{"formula": "AlGa5As6", "sg": "P3m1, #156", "case": "uniaxially strained by +0.8% along [1-100]", "xc": "PBE+D3(BJ)", "remark": "doubtful: the gap is so narrow that the bands may be inverted", "harmonic mean of the directional hole effective masses [mₑ]": 0.045}
{"formula": "NbWV2O8", "sg": "P2/m", "case": "-0.75% uniaxial strain along [100]", "xc": "PBE", "longest O–X distance (X = first-shell neighbor) [Å]": 2.031, "strain averaged over the two transverse directions [%]": 0.283}
{"formula": "tin", "sg": "P63/mmc, #194", "case": "+0.8% (11-20) biaxial strain", "xc": "PBEsol", "DOS within ~0.2 eV of EF [states/eV per atom]": 0.051, "E_strain [meV atom⁻¹]": 1.180, "mean in-plane stress σ∥ (positive = tensile) [GPa]": 0.644}
{"formula": "B2 MnNi", "xc": "PBEsol", "ΔEf [eV atom⁻¹]": 0.06}
{"formula": "In2GaScN4", "sg": "I-4", "case": "+2.4% biaxial strain in the (100) plane, other dimensions held", "xc": "CHGNet 0.3.0 (machine-learned potential)", "E_strain [meV atom⁻¹]": 11.86, "mean in-plane stress σ∥ (positive = tensile) [GPa]": 5.335}
{"formula": "MoW2Zr", "sg": "P2/m, #10", "case": "at 5 gigapascals", "xc": "PBE", "unit-cell parameter a [Å]": 2.817, "lattice parameter b [Å]": 4.558, "c lattice constant [Å]": 5.305, "density [g/cm³]": 13.77, "mean nearest-neighbour distance [Å]": 2.746, "d_min(Zr–first shell) [Å]": 2.762}
{"formula": "W3NbS8", "sg": "P-6m2, #187", "case": "at 1.5 gigapascals", "xc": "GFN1-xTB (tight binding)", "DOS within ~0.4 eV of EF [states/eV per atom]": 0.257}
{"formula": "rocksalt gallium(III) nitride", "sg": "Fm-3m, #225", "measured": "GaN (P63mc): band gap = 3.39 eV (300 K)", "xc": "PBE", "calculated minimum direct band gap [eV]": 2.341}
{"formula": "WC3O8", "sg": "C2", "case": "at 16 GPa", "xc": "PBE", "calculated band gap [eV]": 0.00}
{"formula": "Al3Sb2P", "sg": "Cmc21, #36", "xc": "PBEsol", "minimum optical phonon frequency ω_min at the Γ point (imaginary modes negative) [cm⁻¹]": 53.24}
{"formula": "wurtzite H4NF", "xc": "r²SCAN", "remark": "doubtful", "harmonic mean of the directional hole effective masses [mₑ]": 6.815}
{"formula": "NbPb2BiO6", "sg": "Pmm2, #25", "xc": "SevenNet-l3i5 (machine-learned potential)", "ΔEf [eV atom⁻¹]": -1.61}
{"formula": "Pt2CuAl", "sg": "P4/mmm", "case": "+3% uniaxial strain along [110], other dimensions held", "xc": "PBEsol", "calculated band gap [eV]": 0.00}
{"formula": "Zn3CdSeTe3", "sg": "P3m1, #156", "xc": "PBE+D3(BJ)", "harmonic mean of the directional hole effective masses [mₑ]": 0.215}
{"formula": "aluminum trichloride", "sg": "C2/m, #12", "case": "-0.75% (001) biaxial strain", "xc": "PBE+D3", "calculated minimum direct band gap [eV]": 5.085}
{"formula": "ordered Ti0.5Zr0.5O2", "sg": "P-4m2, #115", "measured": "Ti0.5Zr0.5O2 (alloy, Pbcn): band gap = 3.65 eV (diffuse reflectance at room temperature)", "xc": "PBEsol", "calculated minimum direct band gap [eV]": 2.454}